Task: estimate the rev-vdW-DF2 result for NiO (Fm-3m) (+0.75% biaxial strain in the (001) plane) (remark: not the ground state).
Answer: DOS near E_F (about ±0.2 eV) 0.841 states/eV per atom, Fermi-surface average of v_F 3.382 10⁵ m/s, spin polarization around the Fermi energy -16.04 %, highest spin moment of any atom 1.124 μB, E_strain 0.536 meV/atom and mean in-plane stress σ_∥ (positive = tensile) 1.486 GPa
In experiments on unstrained NiO (rhombohedrally distorted rocksalt, antiferromagnetic, Fm-3m), the ordered moment is 1.9 μB (for Ni, 7.7 K, neutron powder diffraction).

Task: estimate the DFT-PBE result for CrVS4 (P2/m).
Answer: DOS near E_F (about ±0.2 eV) 0.551 states/eV per atom, spin polarization around the Fermi energy -7.47 % and highest spin moment of any atom 2.393 μB